Computed values

When As2Se3 (phase not stated) is measured, the electron mass is 0.36 m_e. At the r²SCAN+rVV10, without spin-orbit coupling, over all directions level, alpha-arsenic selenide shows a CBM effective mass of 0.84 mₑ.
According to Boltzmann equation in PET-MAD, on a structure that the potential relaxed and DFT didn't, NiPdS2 (space group Pmmm) (temperature: 300) has a relative coherence contribution to the lattice thermal conductivity at 300 K (BTE, machine-learned potential) of 0.18 %, a relative contribution of four-phonon processes to the scattering of heat-carrying modes at 300 K, from the Boltzmann transport equation with a machine-learned potential of 8.3 %, a phonon mean free path at which the normalized cumulative κL reaches 0.5 (BTE with an MLFF, T = 300 K) of 105.3 nm, an a-axis lattice thermal conductivity at 300 K (BTE, machine-learned potential) of 44.44 W/m-K, a lattice contribution to the thermal conductivity along b at 300 K (Boltzmann transport, ML interatomic potential) of 42.18 W/m-K and a lattice contribution to the c-axis thermal conductivity at 300 K from Boltzmann transport theory with a machine learning potential (MLP) of 28.53 W/m-K.
At the HSE level, Al4C7Si4 (space group P-3m1, #164) shows a calculated smallest valence-to-conduction band separation at the same k-point of 2.54 eV, a volumetric mass density of 3.12 g cm⁻³ and an energy above the convex hull of competing phases of 85 meV atom⁻¹.
According to r²SCAN, the GeLi(110) surface (space group P2/m, #10) has a surface energy per unit area of 0.55 J/m^2.
At the Boltzmann transport at a constant relaxation time (r²SCAN's bands fitted to HSE06's, with spin-orbit coupling) level, ordered Cd0.25Zn0.75Sb2 (space group P21, #4) (temperature: 600, bands: hse06, doping: 19) shows a S (p = 10¹⁹ cm⁻³, T = 600 K, constant τ) of 340 uV/K, a m*_cond (10¹⁹ holes/cm³, 600 K) of 0.83 mₑ, a Fermi surface complexity factor at a hole concentration of 10¹⁹ cm⁻³ and 600 K of 0.8, a peak thermoelectric power factor (PF) for holes at 600 K with a constant relaxation time of 10 fs of 8.0 μW/(cm K²), a doping-optimized p-type power factor along the most favorable axis at 600 K for a 10 fs scattering time of 12.3 μW/(cm K²) and a p-type power factor anisotropy at 600 K (best-axis peak over worst-axis value at the same doping) of 5.8.
According to r²SCAN with the coupling to phonons, N5Zr6 (space group P4/mmm, #123) has a r2SCAN Sommerfeld coefficient of 38.69 mJ/(mol K²).
At the r²SCAN level, the (10-10) surface of Mg2IrSn (space group P63/mmc) shows an E_vac − EF of 4.05 eV.
According to r²SCAN, As2Cd3GaInSSe2 (space group Cm, #8) has a volume per atom of 26.7 Å³ per atom.
According to r²SCAN, Co3CuO7 (space group P-1, #2) has a volumetric mass density of 6.05 g cm⁻³, an energy above the convex hull of competing phases of 55 meV atom⁻¹, an atomization energy per atom of 4.46 eV per atom and a density of states at the Fermi level of 0.27 per eV per atom.
At the phonons alone in PBEsol, at 300 K level, NSc2Sn (space group P63/mmc, #194) shows a 300 K mean free path of conduction electrons of 13.2 nm.
Measurements on MoSi2 (I4/mmm) find a volume of 13.42 Å³/atom (diffraction). At the r²SCAN level, MoSi2 (molybdenum disilicide) (space group Cccm, #66) shows a volume per atom of 13.3 Å³ per atom.
According to r²SCAN0, B2Ba2O6Sr (space group C2/c, #15) has a net magnetization of 0.00 Bohr magnetons per atom.
According to GGA-PBEsol, A15 SbTi3 has a volumetric mass density of 6.45 g cm⁻³, an energy above the convex hull of competing phases of -35 meV atom⁻¹ and a density of states at the Fermi level of 1.75 per eV per atom.
According to r²SCAN's bands fitted to HSE06's (with spin-orbit coupling), Sn2GeTe3 (space group P31) has a SOC-included HSE06 gap of the input bands of 0.58 eV.
At the r²SCAN level, Al5Ge3 (space group Pmma, #51) shows a K0 of 79 GPa.
At the r²SCAN level, type-I clathrate Ba4Cu3Si20 shows a volumetric mass density of 3.91 g cm⁻³, an energy above the convex hull of competing phases of -4 meV atom⁻¹ and a density of states at the Fermi level of 0.36 per eV per atom.
At the r²SCAN level, Al2Ca3Ge2 (space group Immm, #71) shows a volume per atom of 24.8 Å³ per atom.
According to HSE, ordered Mg0.5Cd0.5S (space group I-42d, #122) has a formation energy per atom of -1.17 eV per atom.
According to r²SCAN, GeNbTaV3 (space group P63mc, #186) has a volume per atom of 14.9 Å³ per atom.
According to r²SCAN+rVV10, SbSnTe (space group P3m1, #156) has a formation energy per atom of -0.17 eV per atom.
According to r²SCAN+D4, As2Se2Te (space group R-3m, #166) has a K0 of 37 GPa.
According to Boltzmann equation in r²SCAN, with Sn's mass set to 72.6, O11Sn4W (space group P-1, #2) (temperature: 300, mass of: Sn, mass: 72.6) has a relative coherence contribution to the lattice thermal conductivity at 300 K (BTE, r2SCAN, one element's mass changed) of 3.64 %, a 4-phonon to total scattering rate ratio τ_4ph⁻¹/τ_tot⁻¹ for heat-carrying modes with one element's mass rescaled (phonon BTE, r2SCAN, 300 K) of 2.7 %, a κ-weighted median phonon MFP at 300 K with mass substitution on one element (Boltzmann transport, r2SCAN meta-GGA) of 94.8 nm, a κph,a (300 K, r2SCAN BTE, modified mass for one atomic species) of 9.26 W/m-K, a b-axis lattice thermal conductivity at 300 K (BTE, r2SCAN) with the atomic mass of one element changed of 14.86 W/m-K and a c-axis lattice thermal conductivity at 300 K from the Boltzmann transport equation in r2SCAN with the atomic mass of one element altered of 17.08 W/m-K.
According to r²SCAN, Ga10Sn13Sr4 (space group I-43m, #217) has a formation energy per atom of -0.26 eV per atom.
At the r²SCAN level, the BeSe2Zn(110) surface (space group I-42d, #122) shows a surface energy per unit area of 0.48 J/m^2.
According to r²SCAN+rVV10, the (11-22) surface of Cu2Be13Te14 (space group P3m1) (remark: perhaps lowered by a distortion) has a surface energy per unit area of 0.65 J/m^2.
At the AMSET without the carriers' screening of phonons (r²SCAN's bands fitted to HSE06's, with spin-orbit coupling) level, Ge7S3Sn6Te10 (space group R3, #146) (temperature: 300, bands: hse06, carriers: holes, doping: 19) shows a relative contribution of polar optical phonons to hole scattering in the pure crystal at 300 K of 67 %, an inverse hole lifetime due to polar phonons in the impurity-free crystal at 300 K of 31.3 per ps and a p-type Seebeck coefficient S (10¹⁹ cm⁻³, 300 K, AMSET) of 299 uV/K.
According to HSE06, on the structure from r²SCAN, of the electrons alone, at long wavelengths, SrGeO3 (strontium germanate) (space group P-1, #2) has a Δn (HSE06) of 0.018 and a n_HSE06 of 1.702.
According to r²SCAN, the (100) surface of Ge3As4 (space group Pnma) (remark: may be polar) has a surface energy per unit area of 0.32 J/m^2.
According to r²SCAN, CoNY (space group P42/mmc, #131) has a net magnetization of 0.37 Bohr magnetons per atom.
At the r²SCAN level, the (11-23) surface of Fe8Sn (space group R-3) shows a surface energy per unit area of 2.08 J/m^2.
At the r²SCAN level, the Ge2LiSe4Y(110) surface (space group Cm, #8) shows a surface energy per unit area of 0.32 J/m^2.
According to r²SCAN, the MnRhSn(11-24) surface (space group P63/mmc, #194) has a surface energy per unit area of 1.24 J/m^2.